First-principles data

Formula; Symmetry; Case; Method; Remark; Result; experimental value
Mg2O6SnTi; R3, no. 146; (10-10) plane strained biaxially by -1.2%; PBEsol; -; electron effective mass m* 0.80 m_e; -
MoSe4Te4W3; Pmm2, no. 25; (010) plane strained biaxially by -1.5%; PBE+D3(BJ); -; "harmonic average of the effective mass of holes over crystal directions 0.572 m_e; strain energy E_s 6.042 meV per atom; average in-plane stress (σ_xx + σ_yy)/2 (tensile > 0) -2.907 GPa"; -
Br2HMgNa; Pmmm, no. 47; under an applied pressure of 0.5 GPa; GW (G0W0@PBE); -; theoretical minimum direct energy gap 6.048 eV; -
HfMo3N4; P-3m1; -; PET-OMAD-S (machine-learned potential); without LO-TO splitting; ω_max(Γ) 599 1/cm; -
In3Al3N4P2; P3m1; -; PET-OMAD-S (machine-learned potential); without LO-TO splitting; ω_max(Γ) 734 1/cm; -
cubic O3SrTi; Pm-3m, no. 221; -3% uniaxial strain parallel to [001]; LDA; -; volume per atom 11.3 A^3/atom; unstrained O3SrTi (Pm-3m): volume = 11.85 Å³/atom (diffraction)
FeMgO2; Pmmm, no. 47; (001) plane strained biaxially by +1%; PBEsol; doubtful; average DOS within approximately ±0.4 eV of the Fermi level 0.700 states/eV per atom; -
Sn4PtS2Se8; P-3m1; at 6 GPa; rev-vdW-DF2; -; theoretical energy gap 0.00 eV; -
Ga4InN6Y; P3m1, no. 156; -; PBEsol0; -; theoretical energy gap 2.53 eV; -
colquiriite-type CaF6LiV; P-31c, no. 163; -; r²SCAN; -; net magnetization 0.22 μB/atom; -
PbZrO3; Amm2; -2% biaxial strain in the (001) plane; PBE; -; "maximum distance from Zr to its first-shell neighbors 2.252 Å; out-of-plane strain ε_⊥ for the (001) orientation 1.922 %"; -
Na2AlBC2; P-6m2; at 2 GPa; RPBE; -; volume per atom 12.8 A^3/atom; -
Ge2Si4W3; C2/m, no. 12; +1.5% [001]/[010] shear strain; SevenNet-0 (machine-learned potential); -; "strain energy E_s 0.464 meV per atom; shear stress 0.701 GPa"; -
Cd3Se2Te; P3m1, no. 156; P3m1 ordering, 17% unlike pairs; PBEsol; -; volume per atom 30.2 A^3/atom; -
ScAlN2; P3m1; -; r²SCAN; without LO-TO splitting; ω_max(Γ) 686 1/cm; -
Ga2In2SSe3; P3m1, no. 156; -; PBE+D3(BJ); -; theoretical minimum direct energy gap 0.413 eV; -